First-principles data

| Formula | Symmetry | Case | Functional | Remark | Result | lab value |
|---|---|---|---|---|---|---|
| La$_2$BiAs | R-3m | - | HSE06 | - | computed electronic band gap 0.0 eV | - |
| AlLa$_2$Y | P4/mmm | using the MgLa$_2$Y cell parameters | LDA | - | density of states within about 0.2 eV of the Fermi energy 1.497 states/eV per atom; average Fermi velocity 2.676 10⁵ m/s | - |
| HfTiZnIn | P4mm | - | PET-OMAD-S (machine-learned potential) | - | cell volume per atom 18 Å3/atom | - |
| TiAl3-type Pd$_3$In | - | - | PBEsol | - | basal-plane ρλ 12.79 10⁻¹⁶ Ω m²; ρλ along the c-axis 9.109 10⁻¹⁶ Ω m² | - |
| CuZr$_2$Sb$_3$ | P-4m2 | - | r²SCAN | - | enthalpy of formation -0.5 eV atom⁻¹ | - |
| V$_2$Te | I4/mmm | - | AM05 | without LO-TO splitting | highest optical phonon frequency at Γ 260 cm-1 | - |
| HgPb$_3$Se$_3$Te | R3m | - | DD-RSH-CAM | - | computed direct gap E$_g$,dir 1.499 eV | - |
| BaSr$_2$SnN | P4/mmm | - | PBEsol | - | density of states within about 0.2 eV of the Fermi energy 0.984 states/eV per atom; Voigt–Reuss–Hill shear modulus 25.30 GPa; E$_{Hill}$ 62.89 GPa; elastic tensor component C$_{11}$ 78.13 GPa; elastic tensor component C$_{12}$ 26.15 GPa; elastic tensor component C$_{13}$ 26.76 GPa | - |
| Ba$_2$CdB$_2$O$_6$ | C2/m | - | r²SCAN+D3(BJ)-ATM | - | low-frequency dielectric constant 12 | - |
| CaTe | Pmmn | - | r²SCAN | - | cell volume per atom 47 Å3/atom | CaTe (Fm-3m): volume 31.93 Å³/atom (diffraction) |
| ScHgGaAl | Pmmm | - | PBEsol | - | transverse acoustic velocity v$_T$ in polycrystalline form 2.523 km/s; Debye temperature derived from elastic moduli 318.6 K | - |
| Heusler TaCo$_2$Ga | - | -3.6% equibiaxial strain in (001) | v2-sregTM | - | density of states within about 0.2 eV of the Fermi energy 0.217 states/eV per atom; average Fermi velocity 4.169 10⁵ m/s; spin polarisation near the Fermi level 96.31 %; largest atomic spin magnetic moment 1.047 μ_B | - |